Simulation summary

Within r²SCAN, Au2Al2C3 in #160 is found to have a density of electronic states g(E) within roughly 0.2 eV on either side of the Fermi level of 0.393 states/eV per atom.
Within HSE06, Ce2Ir3PdSi4 in P-4m2 (at 7.5 GPa) is found to have a density of electronic states g(E) within roughly 0.2 eV on either side of the Fermi level of 0.418 states/eV per atom, a spin polarization P close to the Fermi level of 6.43 % and a maximum local spin moment of 0.918 μ_B.
Within BLYP, NaBiS2 in #141 (remark: doubtful: it includes the strain energy of another functional's geometry) is found to have a structural energy difference relative to the R-3m form of 30.31 meV per atom.
USn3 in #123 ((110) plane strained biaxially by +4.5%, remaining dimensions unchanged) was studied in PBEsol, where its magnetic moment equals 0.00 μB per atom.
Within LAK, AuAlO2 in #33 (remark: doubtful: it includes the strain energy of another functional's geometry) is found to have an E_f of -2.00 eV atom⁻¹.
NiO in R-3m (+1.5% uniaxial strain along [1-100], other dimensions held) was studied in HSE06, where its maximum local spin moment equals 1.671 μ_B. Experimentally, unstrained NiO (rhombohedral, R-3m) has an ordered moment of 2 μB (for Ni, neutron diffraction).
Within r2SCAN+D3(BJ)-ATM, C8H10ClNO in #2 (remark: doubtful) is found to have a direction-averaged hole mass mh (harmonic mean) of 2.408 mₑ.
NbCoSe2 in P-4m2 (+3.6% biaxial strain in the (001) plane, other dimensions held) was studied in LDA, where its density of electronic states g(E) within roughly 0.2 eV on either side of the Fermi level equals 0.867 states/eV per atom, its average vF equals 1.533 10⁵ m/s, its spin polarization P close to the Fermi level equals 2.03 %, its maximum local spin moment equals 0.398 μ_B, its magnetocrystalline anisotropy K per atom (K > 0 for an easy axis) equals -0.021 meV per atom and its magnetocrystalline anisotropy energy per unit volume (positive values favor an easy axis) equals -0.160 MJ/m³.
Within PBEsol, Y2N in P63mc is found to have a theoretical electronic band gap of 0.00 eV.
Within r²SCAN, Zr4VMo5Ir2 in #38 is found to have a largest Zr–ligand distance in the first coordination shell of 3.462 Å.
monoclinic ZrO2 in #14 (uniaxially strained by -1.5% along [001]) was studied in r²SCAN, where its V/N equals 11.7 Å3/atom. When unstrained ZrO2 (P21/c) is measured, the volume is 11.72 Å³/atom (diffraction).
Within PBEsol, In2Ga5P7 in R3m (+3% uniaxial strain along [0001]) is found to have a direction-averaged hole mass mh (harmonic mean) of 0.250 mₑ, a strain energy of 8.434 meV per atom and a uniaxial stress σ (positive in tension) of 4.241 GPa.
Sn3GeO8 in #71 was studied in r²SCAN, where its crystal density equals 6.735 g/cc, its average distance from each atom to its closest neighbor equals 1.965 Å, its length of lattice vector a equals 6.253 Å, its unit cell dimension b equals 6.617 Å, its lattice parameter c equals 6.635 Å and its average of the 6 shortest interatomic distances from the Sn site equals 2.058 Å.
Cu3Au-type PtCu3 (under biaxial strain of -1% in the (110) plane) was studied in HSE06 (remark: doubtful), where its average vF equals 8.248 10⁵ m/s.
Within r²SCAN, IrTi7 in #69 is found to have an E_f of -0.17 eV atom⁻¹.
Within r²SCAN, MnCrSi2 in #4 is found to have a magnetic moment of 0.75 μB per atom.
MnAu5Sb in #123 was studied in r²SCAN, where its aggregate compressional wave velocity VP equals 3.153 km/s, its transverse sound velocity vt of the polycrystalline aggregate equals 1.268 km/s and its elastic-constant Debye temperature TD equals 158.9 K.
K2Ca2SbBi in #99 was studied in LDA, where its C13 equals 16.29 GPa, its C33 equals 36.11 GPa, its C44 equals 6.48 GPa, its isotropic Poisson ratio (VRH) equals 0.303, its aggregate compressional wave velocity VP equals 3.054 km/s and its transverse sound velocity vt of the polycrystalline aggregate equals 1.623 km/s.
VPd7 in #139 (under biaxial strain of +1% in the (110) plane) was studied in PBEsol, where its strain energy equals 3.265 meV per atom and its ⟨σ∥⟩ (tension positive) equals 3.590 GPa.
C6Br4O6Ru2 in #12 (under an applied pressure of 4 GPa) was studied in HSE06+D3, where its V/N equals 16.7 Å3/atom.
Within r²SCAN, Au3InBi in #156 is found to have an E_f of -0.06 eV atom⁻¹.
HfPdMnGa in #216 was studied in SCAN, where its density of electronic states g(E) within roughly 0.2 eV on either side of the Fermi level equals 0.128 states/eV per atom.
Pt3Ge in #140 was studied in revTPSS (remark: doubtful: the average over energy may be far from the value at the Fermi level itself, and can even change the other way), where its density of electronic states g(E) within roughly 0.2 eV on either side of the Fermi level equals 0.261 states/eV per atom.
FrKNaSb in #164 was studied in PET-MAD-S 1.6 (machine-learned potential), where its bulk modulus equals 11 GPa.